First-principles data

LiMgBN2 (I-4m2) by HSE06 → computed band gap 3.83 eV
PdSe$_{6}$WZr, As-for-Se substitution (AsSe) (site 4 of 6) in a sheet, 1-in-18 replacement by r2SCAN → substitution energy 0.58 eV
Bi$_{2}$Ca$_{2}$Cd (Cmc2$_{1}$) by PBEsol → formation energy -0.69 eV/atom
Ca$_{8}$Rh (Fm$\bar{3}$m) by PBEsol → longitudinal speed of sound in a polycrystal 3.857 km/s, transverse speed of sound in a polycrystal 2.049 km/s, elastic Debye temperature 204.4 K
Y2LuScS6 (C2/m) by LDA → energy of mixing from YLuS3 and YScS3 in the Cmcm structure 1.430 meV/atom
MoS$_{2}$Se$_{2}$W (P$\bar{6}$m2) by HSE06+D3 → lattice constant a 3.200 Å, lattice constant c 25.64 Å
clinopyroxene CaFeGe$_{2}$O$_{6}$, (001) surface plane, 7.8 Å thick film by r2SCAN → electron affinity 3.06 eV
Nb$_{4}$RuV (Cmmm) by OFR2 → density of states within about 0.4 eV of the Fermi level 0.878 states/eV per atom
BMg$_{2}$Pd$_{2}$Pt$_{4}$ (I4/mmm), (101) surface plane, 4.6 Å thick film by HSE06 (remark: doubtful: it includes the strain energy of another functional's geometry) → surface energy 1.64 J/m2
CsRbPdS2 (Imm2) by PBEsol → mean electron effective mass 1.03 m_e
zirconium diselenide (Fd$\bar{3}$m) by PET-OMAD-S (machine-learned potential) → longitudinal speed of sound in a polycrystal 3.533 km/s, transverse speed of sound in a polycrystal 2.074 km/s, elastic Debye temperature 234.7 K
AgAl$_{2}$CuTe$_{4}$ (I$\bar{4}$2m) by N12 (remark: doubtful) → mean electronic relative permittivity 9.089, long-wavelength refractive index (mean over directions) 3.015
Mo$_{4}$Se$_{3}$Te$_{5}$ (Pm), Sb-for-Se substitution (SbSe) (site 1 of 3), 1-in-6 replacement by SCAN → computed widest gap near the Fermi level 0.475 eV, computed gap between filled and empty levels 0.000 eV
MgNSc$_{3}$ (P1), S-for-N substitution (SN) (site 2 of 2), 1-in-6 replacement by HSE06 → substitution energy 0.45 eV
AgBr$_{6}$Na$_{2}$Sb (R3), S-for-Br substitution (SBr) (site 1 of 2), 1-in-24 replacement by LDA → computed widest gap near the Fermi level 1.527 eV, computed gap between filled and empty levels 0.000 eV
AlCuNb (I4mm), (100) surface plane, 5.7 Å thick film by HSE06 (remark: doubtful: it includes the strain energy of another functional's geometry) → surface energy 2.20 J/m2
Ni$_{2}$P$_{3}$V$_{4}$ (Amm2), (010) surface plane, 10.5 Å thick film by HISS → density of states within about 0.2 eV of the Fermi level 0.396 states/eV per atom
D019 WIr3 (P63/mmc), Ru substituting for W, 1 in 6 by r2SCAN → density of states within about 0.4 eV of the Fermi level 0.672 states/eV per atom
Ag$_{14}$GeSn (Amm2), neutral Sn-on-Ag antisite (SnAg) (site 4 of 7), 32-atom supercell, referenced to the pure elements by r2SCAN → formation energy 0.21 eV
NTiW (I4$_{1}$md), S-for-N substitution (SN), 1-in-10 replacement by optB88-vdW (remark: doubtful: it includes the strain energy of another functional's geometry) → substitution energy 2.95 eV
Cu$_{2}$Ni$_{5}$ (C2/m) by LDA → net magnetic moment 0.31 μB/atom
Cd$_{2}$Se$_{3}$Zn (Cmc2$_{1}$), (110) surface plane, 8.2 Å thick film by HSE12 → computed smallest direct gap 2.919 eV; vs expt.: bulk Cd2Se3Zn (alloy, P63mc): band gap 1.99 eV (295 K, photoluminescence)
Th3P4-type Sb$_{4}$U$_{3}$, Ge-for-Sb substitution (GeSb), doped with 12.5% germanium by r2SCAN+SOC (remark: doubtful: the moment doesn't fit the electron count, so bands are partly filled on this k-mesh) → net spin moment of the cell 11.91 μB, largest spin moment on one atom 2.051 μB, largest orbital moment on one atom, in size 1.371 μB
BiTaO4 (P-1), Ru substituting for Bi (site 2 of 2), 1 in 4 by revTPSS (remark: doubtful: it includes the strain energy of another functional's geometry) → substitution energy 3.81 eV